Simulation summary

With PET-OMat-S (machine-learned potential), we obtain for a (11-20) slab of InGa3AlP5 (#160) (film thickness 5.9 Å) a specific surface energy of 0.74 J m-2.
Calculations on half-Heusler MnPtSb with PBE yield a mean density of states in a window of roughly ±0.4 eV centred on EF of 0.313 states/eV per atom, a DOS spin polarization near EF of 65.52 % and a largest on-site spin moment of 3.868 Bohr magnetons. Experiment gives it an ordered moment of 4.02 μB (for Mn, the spin part alone, by x-ray magnetic circular dichroism).
With r2SCAN, we obtain for LaPd2Ge2 (#139) a cell parameter a of 4.384 angstrom, a c-axis lattice parameter of 10.13 angstrom, a volumetric mass density of 8.481 g/cm3, a ⟨dNN⟩ of 2.689 angstrom and a minimum interatomic distance of 2.514 angstrom. Experimentally, it has a = 4.338, c = 10.063 Å (CeAl2Ga2 type).
With LDA, we obtain for a 2D slab of SnCuO2 (remark: doubtful) a WF of 5.55 eV.